Calculated properties

Within r2SCAN+U, As1 Cr1 O4 (P-42₁m, tetragonal) is found to have a bulk modulus of 229 GPa.
Experimentally, LiB (P63/mmc) has a bulk modulus of 48 GPa. LiB (P63/mmc) was studied in r2SCAN, where its bulk modulus equals 72 GPa.
Within r2SCAN, B4 Re1 V1 W2 (Pmm2, orthorhombic) is found to have a bulk modulus of 348 GPa.
Within r2SCAN, B1 Be1 Ti1 (P6₃/mmc, hexagonal) is found to have a bulk modulus of 185 GPa.
Within r2SCAN, B1 Ba1 Co2 Zn2 (P4/mmm, tetragonal) is found to have a bulk modulus of 76 GPa.
Within r2SCAN, Ge2 Ir3 Rh1 Si2 (Pm, monoclinic) is found to have a bulk modulus of 193 GPa.
Within r2SCAN, CdSeS (P213) is found to have a bulk modulus of 61 GPa.
MoBeB (I41md) was studied in r2SCAN, where its bulk modulus equals 260 GPa.
KCuTe (P63/mmc) was studied in r2SCAN+rVV10, where its bulk modulus equals 35 GPa.
Within PBE, ErIr4B4 (P42/nmc) is found to have a bulk modulus of 262 GPa.
Mn2 Pt1 Ru1 (I4/mmm, tetragonal) was studied in r2SCAN, where its bulk modulus equals 187 GPa.
Within r2SCAN, ReOs9 (R3m) is found to have a bulk modulus of 426 GPa.
When Al1 As1 O4 (low-quartz type, P3121) is measured, the bulk modulus is 36 GPa (single crystal, single-crystal X-ray diffraction in diamond-anvil cell). Within r2SCAN, Al1 As1 O4 (I4₁md, tetragonal) is found to have a bulk modulus of 233 GPa.
Be1 Li1 N1 (Pnma, orthorhombic) was studied in PBE, where its bulk modulus equals 145 GPa.
C2 Hf1 Sc1 (P4/nmm, tetragonal) was studied in r2SCAN, where its bulk modulus equals 199 GPa.
Ba2 Cu1 O10 Ta3 (P4/mmm, tetragonal) was studied in r2SCAN+rVV10, where its bulk modulus equals 152 GPa.
Cu1 Fe1 K2 Sb2 (P-4m2, tetragonal) was studied in r2SCAN, where its bulk modulus equals 28 GPa.
Ag1 Pd3 Te2 Zn2 (Pmma, orthorhombic) was studied in r2SCAN+rVV10, where its bulk modulus equals 112 GPa.
Gd1 Pb1 Pt1 (P-62m, hexagonal) was studied in r2SCAN, where its bulk modulus equals 104 GPa.
Within r2SCAN, Rh1 Ru1 Si2 Sr1 (I-4m2, tetragonal) is found to have a bulk modulus of 89 GPa.
Ge1 Hf1 V1 (P4/nmm, tetragonal) was studied in r2SCAN, where its bulk modulus equals 166 GPa.
Within r2SCAN+rVV10, USbTe (P4/nmm) is found to have a bulk modulus of 66 GPa.
Within r2SCAN, Ru1 S4 Ta2 (Pnnm, orthorhombic) is found to have a bulk modulus of 148 GPa.
Ca1 Co2 P2 (I4/mmm, tetragonal) (spin polarization neglected) was studied in r2SCAN, where its bulk modulus equals 99 GPa.
Au1 La2 Ni1 (Pmma, orthorhombic) was studied in r2SCAN, where its bulk modulus equals 65 GPa.
As4 K3 Sn1 Ta1 (P2₁, monoclinic) was studied in r2SCAN, where its bulk modulus equals 14 GPa.
Within r2SCAN, Li2 O6 Te1 Zr1 (R3, rhombohedral) is found to have a bulk modulus of 134 GPa.
As1 Mo1 Ni1 (Pnma, orthorhombic) was studied in PBE, where its bulk modulus equals 204 GPa.
Within PBE, Lu1 Pt2 Sn1 (P6₃/mmc, hexagonal) is found to have a bulk modulus of 134 GPa.
Co2 Mn2 N1 (P4/mmm, tetragonal) was studied in r2SCAN, where its bulk modulus equals 173 GPa.
B2 K1 Nb1 O6 (R-3, rhombohedral) was studied in r2SCAN+rVV10, where its bulk modulus equals 66 GPa.
Au3 Bi2 Na1 Rb2 (C2/m, monoclinic) was studied in r2SCAN+rVV10, where its bulk modulus equals 24 GPa.